First-principles data

[HSE06@PBE] triclinic ordered ZnSn0.25Ge0.25Si0.5N2 [P1, triclinic], under biaxial strain of -2% in the (001) plane: calculated minimum direct band gap = 3.492 eV
[MACE-MPA-0+D3(BJ) (machine-learned potential)] trigonal ordered Ga0.5Al0.5Sb [P3m1, trigonal]: elastic stiffness constant C44 = 22.64 GPa, Poisson's ratio (Voigt–Reuss–Hill average) = 0.304, theoretical Vickers hardness (H_v, empirical model) = 3.915 GPa, speed of sound (longitudinal, polycrystalline) = 4.336 km s⁻¹, S-wave velocity of the polycrystalline material = 2.300 km s⁻¹, Debye temperature Θ_D from the average sound velocity = 249.6 K [experiment: Ga0.5Al0.5Sb (alloy, F-43m): Knoop hardness 335 kgf/mm² (polycrystal)]
[MACE-MPA-0 (machine-learned potential)] orthorhombic OsK2Cl4Br2 [Imm2, orthorhombic], under 2 GPa: V/N = 26.6 Å3/atom
[EAM (force field)] rhombohedral AlCu2Ag [R3m, rhombohedral], under 3 GPa: V/N = 14.1 Å3/atom
[DFT (PBEsol)] tetragonal InCo2Zr2 [P4/mbm, tetragonal]: D(E) averaged from about 0.2 eV below to about 0.2 eV above E_F = 0.904 states/eV per atom
[DFT (PBEsol)] PdMn [Pm-3m], on the lattice of HgMn: total magnetic moment per atom = 0.00 μB/atom
[DFT (PBE)] L10 FeNi: D(E) averaged from about 0.2 eV below to about 0.2 eV above E_F = 0.630 states/eV per atom, avg. Fermi velocity v_F = 4.585 10⁵ m/s, spin polarization near the Fermi level = -46.48 %, maximum site-projected spin moment = 2.646 μB [experiment: FeNi (alloy, Fm-3m): ordered moment 2.6 μB (for Fe, neutron diffuse scattering)]
[LDA (VWN)] tetragonal CuNd2O4 [I4/mmm, tetragonal], +4.5% uniaxial strain parallel to [100]: total magnetic moment per atom = 0.80 μB/atom
[DFT (PBE)] monoclinic TiGe2O6 [C2, monoclinic] (remark: doubtful: it includes the strain energy of another functional's geometry): E_form = -2.03 eV/atom
[DFT-LDA] orthorhombic NiPt2Co [Pmmm, orthorhombic], -4.5% biaxial strain in (001), no Poisson relaxation: calculated bandgap = 0.00 eV
[PET-OMAD-S (machine-learned potential)] wurtzite GaAs [P63mc], -0.75% biaxial strain in the (0001) plane (remark: without LO-TO splitting): top zone-centre optical mode = 259 cm-1 [experiment: GaAs (P63mc): highest zone-centre phonon 267 cm⁻¹ (nanostructure, Raman scattering at room temperature)]
[PET-MAD-S 1.6 (machine-learned potential)] trigonal Sn8Pd3Au5 [P-3m1, trigonal], under biaxial strain of -0.75% in the (0001) plane: ΔE vs. the undeformed cell = 1.103 meV atom⁻¹, ⟨σ_∥⟩ (tension positive) = -1.060 GPa